tetragonal Ni4ZrHf2As4 in I-42m, in the unit cell of Hf2ZrNi4Sb4 by HSE06 => calculated electronic band gap 0.83 eV
rhombohedral PtSnTiSe6 in R3, at p = 1 GPa by MVS => calculated electronic band gap 0.27 eV
Cd2HgSeTe2 in Imm2 by TASK => calculated electronic band gap 0.00 eV
Ba2CuO3 in Immm, -1.6% biaxial strain in the (001) plane by LDA => calculated electronic band gap 0.00 eV
Ga3Al5As8 in Cm, Cm order with 50% unlike pairs by HSE06@PBE => calculated electronic band gap 1.80 eV
orthorhombic BaSi2 in Pnma, +3.6% equibiaxial strain in (100), other strain components zero by HSE06 => calculated electronic band gap 1.43 eV [observed: unstrained BaSi2 (Pnma): band gap 1.3 eV]
K6AsBi in P-6m2 by HSE06 => calculated electronic band gap 0.52 eV
triclinic ordered CuBS1.5Se0.5 in P1 by HSE03 => calculated electronic band gap 2.34 eV
rhombohedral Ba2N in R-3m by r2SCAN+D3(BJ) => calculated electronic band gap 0.00 eV [observed: band gap 0 eV (metallic, no gap)]
tetragonal Ca4PS2Cl in I4/mmm by r2SCAN => calculated electronic band gap 1.81 eV
C10H14MgN4O8 in P-1 by HSE06+D3 => calculated electronic band gap 4.80 eV
cubic Fe5Hf in F-43m, (001) in-plane biaxial strain of -2% by LDA+SOC => calculated electronic band gap 0.00 eV
Sn3Mg2Se2Te3 in Immm, +0.75% biaxial strain in the (001) plane by HSE06 => calculated electronic band gap 0.69 eV
rhombohedral Al2Hf5N3 in R-3m, [11-20] axis strained uniaxially by +1% by HSE03 => calculated electronic band gap 0.00 eV
CsRbIn2Br4 in C2, C2 order with 100% unlike pairs by HSEsol => calculated electronic band gap 2.76 eV
orthorhombic PbCaBa in Pnma, at p = 3 GPa by HSE06 => calculated electronic band gap 0.55 eV
trigonal ZnMnBaF6 in P312 by r2SCAN => calculated electronic band gap 2.83 eV
orthorhombic ordered Ba0.5Ca0.5Pb2 in Pnma, (010) in-plane biaxial strain of +3% by r2SCAN => calculated electronic band gap 0.00 eV
cubic Cu3N in Pm-3m, (110) in-plane biaxial strain of -1.6% by TASK (remark: doubtful: the gap is so narrow that the bands may be crossed or inverted) => calculated electronic band gap 0.10 eV [observed: unstrained Cu3N (anti-ReO3, Pm-3m): optical gap 1.92 eV (UV-vis absorption)]
monoclinic NbSBr2 in C2 by r2SCAN+D3(BJ) => calculated electronic band gap 1.03 eV
orthorhombic Pd3S in Cmcm, (010) in-plane biaxial strain of +2% by HSE06 => calculated electronic band gap 0.00 eV
pyrite-type PbO2, +3% strain along [111], no Poisson relaxation by r2SCAN => calculated electronic band gap 0.00 eV [observed: unstrained PbO2 (β, P42/mnm): optical gap 1.7 eV]
cubic Sn2Bi2O7, [110] axis strained uniaxially by +1% by HSE06 => calculated electronic band gap 3.83 eV [observed: unstrained Sn2Bi2O7 (phase not stated): optical gap 2.75 eV (Tauc plot, hydrothermal powder, UV-vis diffuse reflectance)]
tetragonal Pd2Ag2Ba2Sb3 in I-4m2 by HSE06 => calculated electronic band gap 0.00 eV